DFT results

Compound; Symmetry; Case; measured; Functional; Remark; Result
Pt9NiSi5; #119; neutral Si-site vacancy (site 1 of 3), 30-atom cell; -; HSE06 hybrid DFT; -; density of states within about 0.4 eV of the Fermi level 0.235 states/eV per atom
(11-20) La4InGa3 surface; #166; 13.3 Å film; -; r2SCAN meta-GGA; -; "mean distance to the nearest neighbour 3.221 Å; shortest distance between two atoms 3.171 Å"
BaGaBO3F2; #176; Zn dopant on a Ga site, 1 in 6; -; vdW-DF-C09; -; "net spin moment of the cell 1 μB; largest spin moment on one atom 0.142 μB"
KCN; Pmmn; S substituting for N, 1 in 8; -; revM06; -; "calculated gap between filled and empty levels 3.371 eV; net spin moment of the cell 1 μB; largest spin moment on one atom 0.366 μB"
SnSeTe; #62; -; -; AM05; -; density of states within about 0.4 eV of the Fermi level 0.238 states/eV per atom
Cu8Al; -; (100) film, about 8 Å thick ({110} on the underlying cubic axes), with Co for the outermost Cu; -; DFT (PBEsol); -; magnetic moment 0.51 μB per atom
BaLaPt8B2; P6/mmm; -; -; BEEF-vdW; -; density of states within about 0.4 eV of the Fermi level 0.410 states/eV per atom
SnGe7; #6; neutral Sn-site vacancy (site 1 of 2), 32-atom cell; -; HSE06 hybrid DFT; -; density of states within about 0.4 eV of the Fermi level 0.119 states/eV per atom
La8SnSb3Te4; #166; neutral antisite Sb on the Te sublattice (site 1 of 2), 32-atom cell; -; r2SCAN meta-GGA; -; "mean outward shift of the defect site's first shell of neighbours -0.050 Å; largest shift of a host atom 0.050 Å"
SrCa3Au4; #123; neutral Ca interstitial, 32-atom cell; -; DFT (PBEsol); -; density of states within about 0.4 eV of the Fermi level 0.609 states/eV per atom
(110) RhCo4Ga5 surface; #123; 6.1 Å film; -; HISS; doubtful; spin polarisation near the Fermi level 7.49 %
(110) MnFe2Ge surface; #216; 4.0 Å film; -; r2SCAN meta-GGA; -; magnetic moment 2.37 μB per atom
Hf4ZrTi3O4; Cm; -; -; vdW-DF-cx; -; density of states within about 0.4 eV of the Fermi level 0.350 states/eV per atom
Ba2Au2SnAs; P-6m2; -; -; MACE-MPA-0 (machine-learned potential); -; "elastic constant C44 22.36 GPa; Poisson's ratio (Hill average) 0.265; longitudinal speed of sound in a polycrystal 3.001 km/s; transverse speed of sound in a polycrystal 1.696 km/s; elastic Debye temperature 179.8 K"
(10-10) CaZnO2 surface; #152; 6.3 Å film; -; HSE06 hybrid DFT; -; surface energy 0.98 J/m²
SrTcO3; -; (110) film, about 10 Å thick (on the ordered crystal's own axes), with S for the outermost O; -; HSE06 hybrid DFT; -; calculated band gap 1.28 eV
Mg2AgInSe4; #121; -; -; DFT (PBEsol); -; formation energy -0.79 eV per atom
SrAgZn; #189; -; -; r2SCAN+D3(BJ); -; density of states within about 0.4 eV of the Fermi level 0.600 states/eV per atom
(10-10) Ti2Ni3Cu3 surface; #155; 7.8 Å film; -; MACE-MPA-0 (machine-learned potential); -; surface energy 1.78 J/m²
(110) RbAuC2 surface; #123; 6.3 Å film; -; HSE12+SOC; -; calculated smallest direct gap 3.362 eV
Ta3B2; #127; Zr dopant on a Ta site (12-fold site), 1 in 24; -; vdW-DF3-opt1; doubtful: it includes the strain energy of another functional's geometry; substitution energy 0.91 eV
Fe2Ga; P21/m; -; -; HSE06 hybrid DFT; -; "density of states within about 0.4 eV of the Fermi level 0.268 states/eV per atom; spin polarisation near the Fermi level -20.15 %; largest spin moment on one atom 3.001 μB"
Sb2AsS2; #12; -; -; PBE0; -; "calculated widest gap near the Fermi level 1.230 eV; calculated gap between filled and empty levels 1.230 eV"
D022 TaAl3; -; Au dopant on a Ta site, 1 in 9; -; r2SCAN+SOC; -; substitution energy 1.76 eV
Pb7S5Se2; #139; neutral antisite S on the Se sublattice, 28-atom cell, from the pure elements; -; MS-PBEl; doubtful: it includes the strain energy of another functional's geometry; formation energy 0.05 eV
ZrPd6Si4; #187; Zn dopant on a Pd site (4-fold site), 1 in 18; -; r2SCAN meta-GGA; -; density of states within about 0.4 eV of the Fermi level 0.355 states/eV per atom
Hf3TiRu2; #38; -; -; MS0; doubtful: it includes the strain energy of another functional's geometry; formation energy -0.52 eV per atom
Pd2Cu3Ga8; Cmmm; (010) surface, 18.4 Å film; -; HSE06 hybrid DFT; -; calculated band gap 0.00 eV
L21 FeCo2Ga; -; -; a = 5.737 Å (298 K); DFT (PBEsol); -; lattice constant a 5.660 Å
(10-10) α-AgAlO2 surface; -; 4.2 Å film; bulk AgAlO2 (3-layer polytype, R-3m): band gap 3.2 eV (powder, diffuse reflectance); r2SCAN meta-GGA; -; calculated band gap 0.00 eV
Cu3AgSb4S8; #6; -; -; r2SCANh; -; calculated band gap 1.56 eV
Al3As2Sb; #6; Be dopant on an Al site (site 4 of 6), 1 in 12; -; r2SCAN meta-GGA; -; "lattice constant a 7.189 Å; lattice constant b 4.020 Å; lattice constant c 10.12 Å; mean distance from the doped site to its 4 nearest neighbours 2.352 Å; change in volume per atom -2.315 %"